Simulation summary

We ran DFT (LDA) on tetragonal AgAlS2 [P-4m2, No. 115] (at 1.5 GPa) and found that its average volume per atom is 20 Å³ per atom. Experimentally, AgAlS2 (P3m1) at ambient pressure has a volume of 18.14 Å³/atom (diffraction).

When triclinic O2Sc [P-1, No. 2] is calculated with DFT-PBEsol, the average volume per atom is 11 Å³ per atom.

When body-centered tetragonal In (-1% uniaxial strain along [001]) is calculated with BLYP, the average volume per atom is 32 Å³ per atom. When unstrained In (I4/mmm) is measured, the volume is 26.14 Å³/atom (diffraction).

When rhombohedral BY5 [R-3m, No. 166] is calculated with DFT-PBEsol, the average volume per atom is 27 Å³ per atom.